At the DFT (PBEsol) level, Ti3CdC in Pm-3m, no. 221 shows a volume of 15 Å³/atom.
At the r2SCAN meta-GGA level, RbO3I in R3m shows a volume of 19 Å³/atom. Experiment gives RbO3I (Pm-3m) a volume of 18.47 Å³/atom (diffraction).
According to DFT (PBEsol), ordered Mg0.25Zn0.75 in P63/mmc, no. 194 has a volume of 15 Å³/atom.
According to rev-vdW-DF2, NbSiC2 in P3m1 has a volume of 12 Å³/atom.